Calculated properties

* Zr5Ru6Al [C2/m], Hf substituting for Zr (site 3 of 3), 1 in 10: DFT-HSE06 substitution energy -0.27 eV
* monoclinic UFe4Al8 [C2/m]: mBEEF N(E) within ~0.4 eV of EF 0.880 states/eV per atom, DOS spin polarization near EF 6.38 %, maximum local spin moment 1.665 Bohr magnetons [lab value: UFe4Al8 (I4/mmm): ordered moment 1.08 μB (single crystal, for Fe, 4.2 K, single-crystal neutron diffraction)]
* hexagonal Lu6IrTe2 [P-62m]: MACE-MPA-0 (machine-learned potential) (remark: doubtful: the cell is unstable against strain in DFT) Hill shear modulus 27.24 GPa, aggregate Young's modulus Y (VRH) 73.03 GPa, elastic stiffness coefficient c11 102.5 GPa, elastic stiffness coefficient c12 64.58 GPa, elastic stiffness coefficient c13 60.36 GPa, elastic stiffness coefficient c33 111.0 GPa
* tetragonal Pt3NiAl4 [P4/mmm], neutral vacancy on the Pt sublattice (14-fold site), calculated in a cell of 32 atoms: DFT-PBEsol N(E) within ~0.4 eV of EF 0.360 states/eV per atom
* Mg8SiGe3 [Pm-3m], P substituting for Ge, 1 in 6: DFT-r2SCAN substitution energy -0.35 eV
* tetragonal CaCu2Al2 [P4/nmm]: AM05 atomic volume 17.6 Å^3/atom
* Ca2ScO3 [Immm], (001) surface, 14.8 Å film: DFT-PBEsol surface energy 0.90 J/m2
* FrCs3H4O4 [P1]: HSE12s (remark: doubtful: it includes the strain energy of another functional's geometry) FrHO–CsHO mixing energy (Cmc21 endmembers as reference) 0.841 meV atom⁻¹